First-principles data

Sb2S3 in R-3m, sheet, 3 layers / r2SCAN+rVV10 / theoretical band gap 0.50 eV [experimental value: bulk Sb2S3 (orthorhombic stibnite, Pnma): band gap 1.7 eV (single crystal, optical absorption)]
In5GaSe5S in Cm, sheet, 2 layers / PBE+D3(BJ) / theoretical band gap 1.17 eV